DFT results

Within r2SCAN, LaAuSe (No. 129) is found to have a lattice constant a of 5.000 Å, a c lattice constant of 6.891 Å, a ρ_calc of 7.997 g/cc and an average distance from each atom to its closest neighbor of 2.963 Å. Within PBEsol, Bi2Si2O7 (No. 12) (+0.5% biaxial strain in the (001) plane) is found to have a directionally averaged hole effective mass (harmonic mean) of 0.892 m_e, an E(ε) − E(0) of 0.248 meV atom⁻¹ and an average in-plane stress (tensile positive) of 0.746 GPa. Mo4AlGeC2 (No. 187) was studied in r2SCAN+rVV10, where its cell volume per atom equals 13.2 A^3/atom. Within HSE06, Ti2Ni2SiGe (No. 11) (at 8 GPa) (remark: doubtful: the average over energy may be far from the value at the Fermi level itself, and can even change the other way) is found to have a DOS within ~0.4 eV of E_F of 0.208 states/eV per atom. Within r2SCAN, Y4ZnPdAu2Al8 (Cm) (-1.5% uniaxial strain along [001]) is found to have a lattice constant a of 8.765 Å, a b of 13.64 Å, a c lattice constant of 5.496 Å, a ρ_calc of 6.231 g/cc, an average distance from each atom to its closest neighbor of 2.703 Å and a shortest bond length from Zn to its first coordination sphere of 2.700 Å. Within PBEsol, CaPbTi2O6 (No. 38) is found to have a CBM effective mass of 0.76 m_e. Within r2SCAN, TaPd6Bi (No. 123) is found to have a ΔE_f of -0.34 eV per atom. LiNbO3-type magnesium titanate (No. 161) (+2% biaxial strain in the (0001) plane, other dimensions held) was studied in DD-RSH-CAM, where its theoretical E_gap equals 6.61 eV. Measurements on unstrained MgTiO3 (geikielite, R-3) find a band gap of 3.7 eV. Within r2SCAN, strontium nickel tungstate (Sr2NiWO6) (No. 87) is found to have a cell volume per atom of 12.3 A^3/atom. When Sr2NiWO6 (I4/m) is measured, the volume is 12.22 Å³/atom (diffraction). PtPd2Au (No. 123) (+1% biaxial strain in the (001) plane) was studied in EAM (force field), where its E(ε) − E(0) equals 1.540 meV atom⁻¹ and its average in-plane stress (tensile positive) equals 1.576 GPa. C5H4F2OS2 (No. 15) (+0.5% biaxial strain in the (100) plane) was studied in rVV10 (remark: doubtful), where its directionally averaged hole effective mass (harmonic mean) equals 3.268 m_e. Within PBEsol, FeTi2Si2 (No. 127) is found to have a ΔE_f of -0.76 eV per atom. 1T-VTe2 (P-3m1) was studied in MS0, where its net magnetization equals 0.46 μB per atom. Sr2TiPtO6 (No. 127) was studied in MACE-MPA-0 (machine-learned potential), where its cell volume per atom equals 12.5 A^3/atom. FrK2Ag3Sb2 (No. 166) was studied in MS1, where its theoretical E_g (direct) equals 1.253 eV. Cd2PbSiAs4 (No. 121) was studied in r2SCAN, where its cell volume per atom equals 26.9 A^3/atom. Within HISS, Cu4Zn3 (No. 71) (at 7.5 GPa) is found to have a cell volume per atom of 12.1 A^3/atom. Within PBEsol, post-perovskite magnesium metasilicate (at 3 GPa) is found to have a median photon energy of the optical transitions of 13.00 eV. C16H15 (No. 2) was studied in SevenNet-l3i5+D3(BJ) (machine-learned potential) (remark: without LO-TO splitting), where its highest-frequency Γ mode without LO–TO splitting equals 3135 cm⁻¹. TlVF8 (No. 38) was studied in WC, where its CBM effective mass equals 0.48 m_e. Within vdW-DF-C09, Hf2Pd3Si4 (No. 164) is found to have a DOS within ~0.2 eV of E_F of 0.433 states/eV per atom. Within PET-OMAD-S (machine-learned potential), ZrZn2Sb (No. 119) (remark: without LO-TO splitting) is found to have a highest-frequency Γ mode without LO–TO splitting of 205 cm⁻¹. Within r2SCAN, Cu4Lu4Se7S (No. 44) is found to have a directionally averaged hole effective mass (harmonic mean) of 1.269 m_e. Within HSE06+D3, cyclohexasulfur (sulfur) (+2.25% biaxial strain in the (0001) plane, other dimensions held) is found to have a theoretical E_gap of 3.40 eV. When unstrained S (orthorhombic, Fddd) is measured, the band gap is 2.6 eV. Ta2MnPd9 (No. 139) (+2.4% uniaxial strain along [100], other dimensions held) was studied in r2SCAN (remark: not the ground state), where its average distance from each atom to its closest neighbor equals 2.760 Å, its shortest bond length from Pd to its first coordination sphere equals 2.754 Å and its longest Pd–X distance (X = first-shell neighbor) equals 2.869 Å. Within MVS, Mn2CuIn (F-43m) is found to have a DOS within ~0.2 eV of E_F of 0.410 states/eV per atom, a mean carrier speed at the Fermi energy of 4.765 10⁵ m/s, a spin polarization near the Fermi level of -4.61 % and a largest local spin magnetic moment μ_spin of 3.939 Bohr magnetons. PtAlO4 (No. 65) was studied in OFR2, where its DOS within ~0.4 eV of E_F equals 0.399 states/eV per atom. SnZnSe2 (No. 156) (at 4 GPa) was studied in rev-vdW-DF2, where its theoretical E_gap equals 0.00 eV. La2Rh2PdSn3 (No. 38) (+2% biaxial strain in the (001) plane) was studied in r2SCAN, where its longest La–X distance (X = first-shell neighbor) equals 3.589 Å and its lattice strain Δd/d_0 of the (001) planes equals -2.342 %. YIn3AlN5 (No. 160) was studied in PBEsol, where its CBM effective mass equals 0.09 m_e. Within PBEsol, Sr2CoAuIn4 (No. 38) is found to have a ΔE_f of -0.37 eV per atom. L10 VRh (+2.25% shear strain between [110] and [001]) was studied in PBEsol, where its DOS within ~0.2 eV of E_F equals 1.077 states/eV per atom, its mean carrier speed at the Fermi energy equals 4.416 10⁵ m/s, its E(ε) − E(0) equals 2.949 meV atom⁻¹ and its tangential stress equals 3.104 GPa.